Calculated properties

HgO (P3221) by r²SCAN+D3(BJ) (remark: doubtful: two programs disagree under rev-vdW-DF2) -> a-axis length 3.585 Å, lattice constant c 8.745 Å, mean nearest-neighbour distance 2.063 Å, shortest interatomic distance involving Hg 2.063 Å [experiment: a = 3.577, c = 8.681 Å (trigonal)]
Hf3ZrCN3 (Pm-3m, no. 221) by r2SCAN -> a-axis length 4.561 Å, mass per unit volume 11.91 g/cm3, mean nearest-neighbour distance 2.280 Å
Pb4Se2STe (Cm) by HSE06 -> a-axis length 14.56 Å, b lattice parameter 4.386 Å, lattice constant c 7.593 Å, mass per unit volume 7.969 g/cm3, mean nearest-neighbour distance 3.048 Å, angle β between the conventional lattice vectors a and c 99.94 degrees
Mg2ScPd (F-43m) by r2SCAN -> a-axis length 6.700 Å, mass per unit volume 4.416 g/cm3, mean nearest-neighbour distance 2.901 Å
AlB2N2P (I-4m2), +1.5% uniaxial strain along [110] by r2SCAN -> a-axis length 2.997 Å, lattice constant c 12.59 Å, mass per unit volume 3.160 g/cm3, mean nearest-neighbour distance 1.780 Å, shortest bond length from B to its first coordination sphere 1.727 Å, longest B–X distance (X = first-shell neighbor) 1.909 Å
anticotunnite Li2S by r2SCAN -> a-axis length 6.291 Å, b lattice parameter 3.802 Å, mass per unit volume 1.766 g/cm3, shortest bond length from S to its first coordination sphere 2.400 Å, longest S–X distance (X = first-shell neighbor) 2.876 Å [experiment: Li2S (fluorite, Fm-3m): density = 1.63 g/cm³ (X-ray)]
cadmoselite (CdSe), at 4 GPa by r2SCAN -> a-axis length 4.246 Å, lattice constant c 6.939 Å, mass per unit volume 5.868 g/cm3, mean nearest-neighbour distance 2.600 Å, shortest bond length from Cd to its first coordination sphere 2.600 Å, longest Cd–X distance (X = first-shell neighbor) 2.603 Å [experiment: CdSe (hexagonal, P63mc) at ambient pressure: density = 5.68 g/cm³ (single crystal, 293 K); CdSe (wurtzite, P63mc) at ambient pressure: a = 4.3, c = 7.002 Å]
La2Ir (Pnnm, no. 58) by r2SCAN -> a-axis length 6.815 Å, b lattice parameter 6.867 Å, lattice constant c 4.319 Å, mass per unit volume 7.724 g/cm3, mean nearest-neighbour distance 2.857 Å
PtS2Cl2 (C2/m), +2.4% uniaxial strain along [010] by HSE06+D3 -> a-axis length 13.80 Å, b lattice parameter 3.669 Å, lattice constant c 4.267 Å, mass per unit volume 5.128 g/cm3, mean nearest-neighbour distance 2.210 Å, shortest bond length from S to its first coordination sphere 2.060 Å
Ga3AlSb4 (Amm2), -1.2% uniaxial strain along [001] by HSE06 -> a-axis length 4.367 Å, b lattice parameter 8.728 Å, lattice constant c 12.13 Å, mass per unit volume 5.194 g/cm3, mean nearest-neighbour distance 2.656 Å, shortest bond length from Ga to its first coordination sphere 2.654 Å
CdPbBi2 (I-42d) by r2SCAN -> a-axis length 6.826 Å, lattice constant c 13.68 Å, mass per unit volume 7.686 g/cm3, mean nearest-neighbour distance 2.931 Å
CoSb3 (Im-3), at 1.5 GPa by r2SCAN -> a-axis length 9.009 Å, mass per unit volume 7.708 g/cm3, mean nearest-neighbour distance 2.514 Å, shortest bond length from Sb to its first coordination sphere 2.514 Å, longest Sb–X distance (X = first-shell neighbor) 2.514 Å, relative volume change -1.548 % [experiment: CoSb3 (Im-3) at ambient pressure: a = 9.032 Å (powder, 300 K, synchrotron X-ray diffraction); CoSb3 (skutterudite, Im-3) at ambient pressure: density = 7.64 g/cm³ (298 K, X-ray density)]
CaRhSiN (P4/nmm, no. 129) by r2SCAN -> a-axis length 3.887 Å, lattice constant c 8.273 Å, mass per unit volume 4.916 g/cm3, mean nearest-neighbour distance 2.005 Å
V2MoAu (P4/nmm, no. 129) by r2SCAN -> a-axis length 3.099 Å, lattice constant c 12.39 Å, mass per unit volume 11.02 g/cm3, mean nearest-neighbour distance 2.640 Å
Fe3Co4Ge (P4/mmm, no. 123), at 8 GPa by r2SCAN -> a-axis length 3.978 Å, lattice constant c 5.632 Å, mass per unit volume 8.866 g/cm3, mean nearest-neighbour distance 2.431 Å, shortest bond length from Fe to its first coordination sphere 2.424 Å, longest Fe–X distance (X = first-shell neighbor) 2.450 Å
SiTe (Cmc2_1, no. 36) by r²SCAN+D3(BJ) -> a-axis length 3.832 Å, b lattice parameter 14.73 Å, lattice constant c 4.059 Å, mass per unit volume 4.515 g/cm3, mean nearest-neighbour distance 2.449 Å, shortest bond length from Si to its first coordination sphere 2.365 Å